Simulation summary

Formula	Space group	Case	measured	Method	Remark	Volume [Å³ per atom]
Pb3SnS4	C2/m	-	-	r²SCAN	-	26.1
GaAl2N3	Imm2	at 6 GPa	-	r²SCAN	-	10.4
Ru₂NiAl₃	Cmmm, orthorhombic	-	-	r²SCAN	-	12.8
CdZn₄Te₅	I4̄m2, tetragonal	-	-	PET-MAD-S 1.6 (machine-learned potential)	-	29.8
In₂GaP₂As	I4̄m2, tetragonal	-	-	r²SCAN	-	24.7
PtSeTe	P3̄m1, trigonal	-	-	BEEF-vdW	-	24.3
Zn₃Mg	P6₃/mmc, hexagonal	-	-	r2SCAN+SOC	-	15.6
TiSi2-type RuAl₂	-	+1.5% uniaxial strain along [010]	-	GGA-PBEsol	-	13.8
LaZnGa	Imm2	-	-	N12	-	21.8
La₃Y₃Bi₃Te₂Se	Cm, monoclinic	at 1 GPa	-	HISS	-	31.1
TiPt2Se6	P-3m1	at 4 GPa	-	HSE06+D3(BJ)	-	18.8
GeSb₂Te₄	R3m, rhombohedral	-	-	r2SCAN+rVV10	-	31.5
L21 VNi₂Ga	-	-	volume = 12.23 Å³/atom (diffraction)	PET-OMat-S (machine-learned potential)	-	12.1
AgAuCuSbTe₄	P222, orthorhombic	-	-	PET-MAD-S 1.6 (machine-learned potential)	-	27.5
CrCdAlF₆	P312, trigonal	-	-	SevenNet-l3i5 (machine-learned potential)	doubtful: it relaxed to a cell whose proportions differ from the given one's by over 8%	12.8
BaSrPdAg	Amm2, orthorhombic	+2% biaxial strain in the (001) plane	-	MS1	-	32.4